Calculated properties

Within PBEsol, Sn3S5Se [P3m1, No. 156] (-0.75% (0001) biaxial strain) is found to have a calculated energy band gap of 0.64 eV.

Within PBE, WGeO4 [P4/mmm, No. 123] is found to have a density of 8.941 g/cm^3, a ⟨dNN⟩ of 2.112 Å, a lattice parameter a of 3.461 Å and a cell length c of 4.970 Å.

Cu4Ag2GaSn [Amm2, No. 38] was studied in r2SCAN, where its longest Ag bond length in the first coordination shell equals 3.135 Å.

Ba3PbF8 [Pm-3m, No. 221] was studied in SevenNet-0 (machine-learned potential), where its volume equals 19.9 Å³/atom.

Within PBEsol, Pd5Al3 [Pbam, No. 55] (+3% (010) biaxial strain) is found to have a longest Pd bond length in the first coordination shell of 2.945 Å and a (010) out-of-plane strain of -2.946 %.

Within rSCAN, Pb5SeTe4 [C2/m, No. 12] (remark: doubtful: it includes the strain energy of another functional's geometry) is found to have a ΔHf of -0.53 eV per atom.

WMo [Cmmm, No. 65] was studied in PBEsol, where its electronic density of states near the Fermi level (within about 0.2 eV) equals 0.547 states/eV per atom and its mean Fermi velocity ⟨vF⟩ equals 7.765 10⁵ m/s.

CuPt-ordered InGaP2 (biaxially strained by +1.5% in the (0001) plane, cell otherwise fixed) was studied in HSE06@PBE, where its calculated energy band gap equals 1.05 eV. Measurements on unstrained Ga0.5In0.5P (CuPt-ordered, R3m) find a band gap of 1.85 eV (298 K, ordered alloy, smallest gap observed).

Within PBEsol+D3(BJ), Ga2NAs [R3m, No. 160] (remark: doubtful: it includes the strain energy of another functional's geometry) is found to have an energy relative to the Pmn21 phase of 154.2 meV per atom.

Pd3Rh [Pm-3m, No. 221] was studied in PBEsol, where its volume equals 14.3 Å³/atom.

Within PBE, MnP-type WP [Pnma] (at 3 GPa) is found to have a longest W bond length in the first coordination shell of 2.545 Å and a volume change of -1.349 %.

Within PBEsol, Sc3BSn [Pm-3m, No. 221] is found to have a ΔHf of -0.64 eV per atom.

AlGa2N3 [Cc, No. 9] was studied in HSE06, where its calculated energy band gap equals 3.83 eV. Experimentally, AlGa2N3 (alloy, P63mc) has a band gap of 4.09 eV (film, photoluminescence peak).

CdZnSe2 [P3m1, No. 156] was studied in LDA, where its lowest ω_opt(Γ) (< 0 if imaginary) equals 34.59 1/cm.

Within PBE, a sheet of HfZrTaSe6 is found to have a work function φ of 4.97 eV.

matlockite-type BaFCl was studied in r2SCAN, where its calculated energy band gap equals 5.98 eV.

BaZrFe4P4 [C2/m] (+1.6% biaxial strain in the (100) plane) was studied in PET-OMat-S (machine-learned potential), where its volume equals 15.2 Å³/atom.

SiSSe [P3m1] was studied in TPSS, where its calculated direct band gap equals 1.552 eV.

Within Stillinger-Weber (force field), Cd5HgSe2Te4 [P3m1, No. 156] is found to have a lowest ω_opt(Γ) (< 0 if imaginary) of 25.09 1/cm.

NaCuBr2 [P4/mmm] was studied in PBE, where its elastic constant C44 equals 12.11 GPa.

Ba2ZrSnO6 [P4/mmm, No. 123] (fixed Ba2TiSnO6 cell) was studied in PBE, where its ⟨dNN⟩ equals 2.220 Å and its ⟨d⟩ from the Zr site to its 6 NNs equals 2.062 Å.

Ti2VTa2C5 [R-3m, No. 166] (-1.5% (0001) biaxial strain) was studied in r2SCAN, where its calculated energy band gap equals 0.00 eV.

Nb2AsP [Imm2, No. 44] was studied in LDA (remark: doubtful), where its electronic density of states near the Fermi level (within about 0.2 eV) equals 0.186 states/eV per atom.

Within HSE03, a nanosheet of Mo2SSe3 is found to have a calculated energy band gap of 1.79 eV.